DFT results

PBE+D3(BJ) run on wurtzite ZnSe in P63mc finished: formation energy = -0.65 eV/atom; vs expt.: ZnSe (zincblende, F-43m): formation enthalpy -163.2 kJ/mol (300 K)
GGA-PBEsol run on tetragonal ordered PbS0.5Se0.5 in P4/nmm finished: formation energy = -0.54 eV/atom
LDA run on KMgSb in P4/nmm, -4.5% biaxial strain in the (110) plane (remark: doubtful) finished: static dielectric constant = 11.7
HSE06@PBE run on orthorhombic AlB3N3P in Imm2 finished: computed smallest direct gap = 3.056 eV
GGA-PBEsol run on orthorhombic Al4P2AsSb in Pmm2, +1% uniaxial strain along [010] finished: volume = 23.2 Å³/atom
MACE-MPA-0 (machine-learned potential) run on antiperovskite Sr3NP in Pm-3m (remark: without LO-TO splitting) finished: highest zone-center phonon frequency = 202 cm-1
GGA-PBE run on anatase TiO2 in I41/amd finished: volume = 11.7 Å³/atom; vs expt.: volume 11.37 Å³/atom (298 K, diffraction)
GGA-PBEsol run on rhombohedral InAlPAs in R3m, on the lattice of InAlPSb finished: mean distance to the nearest neighbour = 2.573 Å, mean distance from the As site to its 4 nearest neighbours = 2.625 Å